Formula, Space group, System, Theory, Remark, Result, experimental value
Ta19MoNb4C12, P3m1, -, HSE06, -, DOS near EF (about ±0.4 eV) 0.232 states/eV per atom, -
InS, No. 58, "I atom occupying a S lattice site (IS), 1 in every 16 substituted", LDA, -, computed widest gap in the density of states around EF 0.782 eV; computed HOMO-LUMO gap 0.000 eV, "undoped InS (Pnnm): band gap 1.9 eV (single crystal, 300 K, optical measurements)"
AlNbW2, No. 71, -, r2SCAN, -, computed bandgap energy 0.00 eV, -
Hf2FeCu, Fm-3m, -, r²SCAN+rVV10, -, DOS near EF (about ±0.2 eV) 0.657 states/eV per atom; average band velocity magnitude at EF 3.927 10⁵ m/s; spin polarisation near the Fermi level -5.59 %; largest atomic spin magnetic moment 1.505 μB, -
InGaSb2, Pm, "neutral In vacancy (site 3 of 3), 24-atom cell, from the pure elements", r2SCAN, doubtful, E_form 2.37 eV, -
Al2MgSe4, No. 166, "nanosheet, 1 ML", r²SCAN+D4, -, electron affinity 3.20 eV, -
Co2Ge2TiZr3, No. 6, -, PET-OMat-S (machine-learned potential), -, bulk modulus B 134 GPa, -
Au7Ga4Y3, No. 2, "Hg atom occupying a Ga lattice site (HgGa) (5-fold site), 1 in every 8 substituted", r²SCAN+D3(BJ), -, substitutional energy 0.94 eV, -
InPd6Sb, No. 123, "neutral In on the Sb site (InSb), 32 atoms/cell", r2SCAN, -, average outward movement of the atoms coordinating the defect site 0.009 angstrom; maximum host-atom displacement 0.044 angstrom, -
AcBi2KLi2, No. 164, -, r²SCAN-L, -, electron effective mass m* 0.63 m0, -
CdCu2S2Se2Sn, No. 5, "Pb atom occupying a Sn lattice site (PbSn), 1 in every 4 substituted", PBE0+SOC, -, computed HOMO-LUMO gap 1.351 eV, -
AgHS, No. 39, -, evGW0@r²SCAN, -, computed bandgap energy 3.30 eV, -
GeIn2STe2, No. 107, "(110) surface plane, 11.8 Å thick", r2SCAN, doubtful, E_vac − EF 4.18 eV, -
WNi2, -, "(110) film, about 11 Å thick ({111} on the underlying cubic axes), with Co for the outermost Ni", PBEsol, doubtful, net magnetization 0.10 μ_B/atom, -
NiPtW, No. 107, "(110) surface plane, 7.7 Å thick", vdW-DF-C09, -, E_vac − EF 4.67 eV, -
CdMn3Sc2Zn3, No. 8, -, SevenNet-0 (machine-learned potential), -, average volume per atom 15.7 Å^3/atom, -